First-principles data

* Cd₃Zn₂SSe₄ (R3m), (112̄0) surface plane, 8.3 Å slab: HSE06 nearest-neighbor distance averaged over all atoms 2.479 Å, height difference between the highest and lowest nuclei in the film 7.029 Å, shortest interatomic distance 2.396 Å
* Mg₄CuO₅ (I4/mmm), (110) surface plane, 4.2 Å slab: r2SCAN highest spin moment of any atom 0.660 μB
* Y₃PtPd₂Sn₃ (P6̄2m), (101̄0) surface plane, 19.3 Å slab: HSEsol (remark: doubtful: it includes the strain energy of another functional's geometry) surface formation energy 1.48 J/m²
* cubic perovskite BaRuO₃: PBEsol (remark: doubtful) mean atomic volume 12.6 Å³/atom [experimental value: BaRuO3 (R-3m): volume 13.78 Å³/atom (diffraction)]
* Cs₂CuAuCl₂Br₄ (I4/mmm), (100) surface plane, 3.7 Å slab: r2SCAN surface formation energy 0.18 J/m²
* BaAg2GaGe, (100) film, about 9 Å thick (on the ordered crystal's own axes), with Cu for the outermost Ag: r2SCAN density of states within about 0.2 eV of the Fermi energy 0.432 states/eV per atom
* Ag2SnSSe2 (Cm), Mg substituting for Ag, 1 in 12: N12 (remark: doubtful: it includes the strain energy of another functional's geometry) substitutional energy -1.43 eV
* Ge₂AlTaO₆ (R3): HSE06 calculated E_gap 2.98 eV
* TeOSe (P2₁/m), neutral V(O), 24-atom supercell, elemental reference states: r²SCAN+D3(BJ)-ATM (remark: doubtful: the cell's symmetry or starting geometry may have kept it from a lower structure) E_form 2.08 eV
* CoMnVS₄ (Cm): PBEsol ρ_calc 5.219 g/cm3, nearest-neighbor distance averaged over all atoms 2.241 Å, unit-cell edge length a 11.58 Å, cell parameter along the b axis 3.155 Å, c-axis length 5.634 Å, conventional-cell β 115.0 °
* Mg₂CdZn₂Se₅ (Imm2), (100) surface plane, 4.1 Å slab: N12 IP 5.80 eV
* Ga₂Al₄N₃As₃ (P3m1), neutral V(Ga) (4-fold site), 36-atom supercell, elemental reference states: LDA (remark: doubtful: it includes the strain energy of another functional's geometry) E_form 0.39 eV
* Sc8Hf2Zr (P-1), Ta substituting for Sc (next to 2 Hf, 9 Sc and 1 Zr), 1 in 24: SOGGA11 density of states within about 0.4 eV of the Fermi energy 1.543 states/eV per atom
* CuTa2O6 (P-1), (100) surface, 7.3 Å film: LDA+U (remark: not the ground state) highest spin moment of any atom 0.654 μB
* CaZn3Ga (I4mm), Sn substituting for Ga, 1 in 5: PET-MAD-S 1.6 (machine-learned potential) substitutional energy 0.13 eV
* Sc6Ag5Sn (Immm), (001) surface, 21.7 Å film: MACE-MPA-0 (machine-learned potential) surface formation energy 1.10 J/m²
* SrBiBS₄ (C2/m): PBEsol hole effective mass m_h* harmonically averaged over directions 0.579 m_e
* NiVO₄ (Imma), Ta(V), 1 out of 6: optB88-vdW total magnetic moment per cell 5.96 μB, highest spin moment of any atom 0.743 μB
* CsLiCdTe₂ (I4̄m2), (100) surface plane, 4.6 Å slab: r2SCAN surface formation energy 0.29 J/m²
* VPt3 (Pm-3m), Sn substituting for Pt, 1 in 24: PET-OMat-S (machine-learned potential) substitutional energy 0.65 eV
* ZrTaW₁₄ (Cmmm), neutral V(W) (site 6 of 6), 32 atoms per supercell: r2SCAN (remark: doubtful: the result may have an error that comes from the set-up or the analysis) average outward displacement of the defect's nearest neighbors -0.024 Å
* MoCr (Pm3̄m), (110) surface plane, 8.4 Å slab: MS-PBEl E_vac − E_F 4.56 eV
* SrInClBr₂ (P2₁/m): PBEsol compression modulus 14 GPa
* LiTaIrAl (F4̄3m): r2SCAN mean atomic volume 14.4 Å³/atom